Calculations on InB$_3$Al$_2$N$_6$ (No. 8) with LDA yield a calculated minimum direct band gap of 1.927 eV.
With LDA, we obtain for LaNbO4 (P-4m2) a calculated electronic band gap of 1.30 eV. As measured, LaNbO4 (monoclinic fergusonite, C2/c) has a band gap of 4.35 eV (powder, UV-vis diffuse reflectance).
Calculations on Al3In (I4/mmm) (-1% biaxial strain in the (001) plane) with LDA (remark: doubtful: the k-mesh, or the interpolation on it, may be too coarse) yield an average volume per atom of 18.0 Å3/atom.
With PBE, we obtain for Hf$_4$AlN$_3$ (No. 194) (remark: doubtful: it includes the strain energy of another functional's geometry) an E$_{form}$ of -1.40 eV atom⁻¹.
Calculations on Ga$_4$PAs$_2$Sb (No. 25) with PET-OMat-S (machine-learned potential) yield a lowest zone-center optical phonon frequency (negative if imaginary) of 57.66 cm^-1.
Calculations on InGaP2 (P3m1) (+0.8% biaxial strain in the (0001) plane) with GW (G0W0 from LDA) yield a calculated electronic band gap of 0.96 eV. As measured, unstrained InGaP2 (alloy, F-43m) has a band gap of 1.9 eV (295 K).
Calculations on Y$_3$C$_2$Br (No. 164) with PET-OMat-S (machine-learned potential) yield an average volume per atom of 19.8 Å3/atom.
With PBEsol, we obtain for YNbO4 (P2/c) (-1% biaxial strain in the (010) plane) a distance from Y to its farthest first-shell neighbor of 2.438 Å and a relative change in the (010) interplanar spacing of 0.959 %.
Calculations on KLaTi$_2$O$_6$ (No. 225) with r2SCAN yield an electron band mass of 0.60 m0.
Calculations on GaIn$_3$O$_6$ (No. 8) with PBE yield a mean first-shell distance at the In site of 2.189 Å.
Calculations on h-ScN (P63/mmc) (-1% uniaxial strain along [0001]) with PBEsol0 yield a calculated minimum direct band gap of 2.905 eV. Experimentally, unstrained ScN (rock-salt, Fm-3m) has a smallest direct gap of 2.1 eV.
With LDA, we obtain for In$_5$Cl$_9$ (No. 167) (at 6 gigapascals) a calculated electronic band gap of 1.86 eV.
Calculations on Ru$_2$Co$_4$NiPt (No. 10) ((010) plane strained biaxially by -3%) with MACE-MPA-0 (machine-learned potential) yield an average volume per atom of 12.1 Å3/atom.
Calculations on TiSn$_3$O$_8$ (No. 71) (uniaxial strain ∥ [100]: -4.5%) with PET-MAD-S 1.6 (machine-learned potential) (remark: without LO-TO splitting) yield a highest Γ-point phonon frequency of 783 cm^-1.
Calculations on HfZrO$_4$ (No. 115) (at 16 gigapascals) with CHGNet 0.3.0 (machine-learned potential) yield a lowest zone-center optical phonon frequency (negative if imaginary) of 123.4 cm^-1.
Calculations on CuAlTi$_2$O$_6$ (No. 146) ((0001) plane strained biaxially by +1.2%) with r2SCAN yield a lowest zone-center optical phonon frequency (negative if imaginary) of 80.13 cm^-1.
Calculations on NaSr$_3$BiO$_6$ (No. 167) (uniaxial strain ∥ [1-100]: -1.2%) with MACE-MPA-0 (machine-learned potential) yield an elastic strain energy of 0.675 meV per atom and a uniaxial stress (tension positive) of -1.142 GPa.
Calculations on NbMo$_2$WSe$_8$ (No. 25) ((010) plane strained biaxially by +0.75%) with LDA yield a calculated electronic band gap of 0.00 eV.
With PBE, we obtain for Co$_3$Al$_4$ (No. 12) a mean first-shell distance at the Co site of 2.452 Å.
Calculations on In$_2$GaAs$_2$Sb (No. 156) (+1.8% shear deformation between [1-100] and [0001]) with PBEsol yield a mean distance to the closest neighbouring atom of 2.584 Å, a shortest As–X distance (X in the first shell) of 2.469 Å and a distance from As to its farthest first-shell neighbor of 2.639 Å.
With LDA, we obtain for Cd$_4$HgSe$_5$ (No. 119) ((100) plane strained biaxially by +2%) an average volume per atom of 28.5 Å3/atom.
With vdW-DF, we obtain for GaBN2 (Pmm2) (on the lattice of AlBN2) (remark: doubtful) a directional harmonic mean hole mass ⟨1/m$_h$*⟩⁻¹ of 0.766 m0.
With MACE-MPA-0 (machine-learned potential), we obtain for BaCaNb$_2$O$_6$ (No. 123) an elastic modulus C$_{44}$ of 38.69 GPa, a Poisson's ratio (Hill) of 0.334, a longitudinal acoustic velocity (polycrystalline average) of 6.764 km/s, a polycrystalline transverse sound velocity of 3.376 km/s and a Debye temperature from elastic constants of 471.2 K.
Calculations on MoWO$_6$ (No. 99) (+2.4% (110) biaxial strain, out-of-plane dimension fixed) with PBEsol (remark: doubtful: the cells may differ in a second way, such as a distortion that only some of them made, so their differences needn't come from the stated change) yield a mean distance to the closest neighbouring atom of 1.816 Å and a distance from Mo to its farthest first-shell neighbor of 1.961 Å.